We ran r2SCAN+rVV10 on tetragonal CLiN2Rb in P4/nmm, no. 129 and found that its theoretical density is 2.76 g/cm3, its decomposition energy (negative if stable) is 15 meV per atom and its cohesive energy per atom is 4.63 eV atom⁻¹. When trigonal BeCu6Er6Si5 in P31m, no. 157 is calculated with DFT-r2SCAN, the volume per atom is 17.7 A^3/atom. Experiment gives BiCoO3 (tetragonal perovskite, P4mm) a band gap of 1.7 eV (powder, soft X-ray emission and absorption). When BiCoO3 in R3c is calculated with DFT-HSE06, the calculated band gap is 2.05 eV. When tetragonal Al2MgP4Sn in I-4, no. 82 is calculated with evGW0, the calculated band gap is 2.55 eV. When a (010)-oriented surface of orthorhombic Cl9GaTl2 in C222_1, no. 20 is calculated with r2SCAN+rVV10, the semi-local DFT ionization potential (IP) is 8.51 eV and the semilocal electron affinity χ = E_vac − E_C is 6.96 eV. When hexagonal Au2C2SiTi4 in P6_3/mmc, no. 194 is calculated with DFT-PBEsol, the formation energy from the elements is -0.74 eV atom⁻¹. We ran r2SCAN+rVV10 on SnGe4Si3 in Amm2 and found that its compression modulus is 77 GPa. We ran DFT-r2SCAN on rhombohedral LiMgO4P in R3, no. 146 and found that its net spin moment is 0.00 Bohr magnetons per atom. We ran DFT-r2SCAN on orthorhombic Ba3Ge3SeSn in Pnma, no. 62 and found that its formation energy from the elements is -1.05 eV atom⁻¹. When Mo3Ge2Si4 in I4/mmm is calculated with DFT-r2SCAN, the volume per atom is 13.9 A^3/atom. We ran r2SCAN+rVV10 on tetragonal AlAs8In7 in P-42m, no. 111 and found that its net spin moment is 0.00 Bohr magnetons per atom. Experiment gives AsIn (zincblende, F-43m) a band gap of 0.35 eV (300 K). We ran DFT-HSE06 on orthorhombic AsIn in Pbam, no. 55 and found that its calculated band gap is 0.43 eV. When trirutile-type Al2O6Te is calculated with G0W0@r2SCAN, the quasi-particle gap from single-shot GW is 5.35 eV. Measurements on LaSi (orthorhombic, Pnma) find a density of 5.386 g/cm³ (X-ray density). We ran r2SCAN+rVV10 on orthorhombic LaSi in Cmcm, no. 63 and found that its theoretical density is 5.40 g/cm3, its decomposition energy (negative if stable) is -37 meV per atom, its cohesive energy per atom is 5.35 eV atom⁻¹ and its density of states at the Fermi energy is 0.45 per eV per atom. We ran DFT-r2SCAN on a (021)-oriented surface of γ′-AlCu3 and found that its surface energy per unit area is 1.48 J m⁻². When a (11-21)-oriented surface of trigonal Ag2HfO3 in P31m, no. 157 is calculated with DFT-r2SCAN, the surface energy per unit area is 0.89 J m⁻². Measurements on Cd0.25Zn0.75S (alloy, P63mc) find a band gap of 3.2 eV (film, optical absorption). When orthorhombic CdS4Zn3 in Pmn2_1, no. 31 is calculated with DFT-HSE06, the calculated band gap is 3.06 eV. We ran DFT-PBEsol on monoclinic Al5N9Sn7Ti18 in Cm, no. 8 and found that its theoretical density is 5.87 g/cm3, its decomposition energy (negative if stable) is 19 meV per atom and its density of states at the Fermi energy is 0.44 per eV per atom. When monoclinic Hf4Mg3O16Zn5 in P2, no. 3 is calculated with revTPSS, the net spin moment is 0.00 Bohr magnetons per atom. When hexagonal BeF2SiSr2 in P6_3/mmc, no. 194 is calculated with r2SCAN+rVV10, the area-averaged γ of the equilibrium crystal shape (ECS) is 0.79 J m⁻², the surface area fraction of the dominant form on the equilibrium crystal shape is 43 %, the equilibrium morphology flatness is 1.73, the elongation of the Wulff shape is 1, the sphericity (Wulff construction) is 0.87 and the 5 nm particle formation energy is -2.144 eV atom⁻¹. When triclinic Ni19O20Os in P-1, no. 2 is calculated with r2SCAN+U, the theoretical density is 7.28 g/cm3, the decomposition energy (negative if stable) is 103 meV per atom and the density of states at the Fermi energy is 0.12 per eV per atom. We ran DFT-r2SCAN on CsSc4Zr3N8 in R-3m and found that its net spin moment is 0.00 Bohr magnetons per atom. We ran DFT-r2SCAN on a (001)-oriented surface of tetragonal AlAuPd2 in P4/nmm, no. 129 and found that its work function Φ is 4.90 eV. We ran r2SCAN+D4 on a (0001)-oriented surface of trigonal BiRhTe in P3m1, no. 156 and found that its surface energy per unit area is 0.42 J m⁻². When monoclinic As7CCu4LaO32Sr7 in Pm, no. 6 is calculated with r2SCAN+U, the volume per atom is 14.9 A^3/atom. When tetragonal CdF6Zn2 in P4_2/mnm, no. 136 is calculated with a fit to the RPA's screening (on r2SCAN's bands), the screening wavenumber is 1.44 Å⁻¹. We ran r2SCAN+rVV10 on hexagonal KO4Ti5 in P6_3mc, no. 186 and found that its theoretical density is 4.73 g/cm3, its decomposition energy (negative if stable) is 80 meV per atom, its cohesive energy per atom is 5.94 eV atom⁻¹ and its density of states at the Fermi energy is 0.22 per eV per atom. We ran r2SCAN+rVV10 on BaYAgS3 in Cmcm and found that its net spin moment is 0.00 Bohr magnetons per atom. We ran DFT-r2SCAN on cubic CdMg3O4 in Pm-3m, no. 221 and found that its theoretical density is 4.91 g/cm3 and its cohesive energy per atom is 4.60 eV atom⁻¹. Experiment gives BaFe2Al9 (P6/mmm) a density of 3.64 g/cm³ (single crystal, measured density). We ran DFT-r2SCAN on BaFe2Al9 in P6/mmm and found that its theoretical density is 3.76 g/cm3, its decomposition energy (negative if stable) is -11 meV per atom, its cohesive energy per atom is 3.91 eV atom⁻¹ and its density of states at the Fermi energy is 0.46 per eV per atom. We ran r2SCAN+U on triclinic MnO14TiV4 in P-1, no. 2 and found that its volume per atom is 15.9 A^3/atom. Experiment gives CdS4Tb2 (Th3P4 type, I-43d) a density of 5.89 g/cm³ (calculated from X-ray cell). When orthorhombic CdS4Tb2 in Pnma, no. 62 is calculated with DFT-r2SCAN, the theoretical density is 5.21 g/cm3 and the decomposition energy (negative if stable) is 27 meV per atom.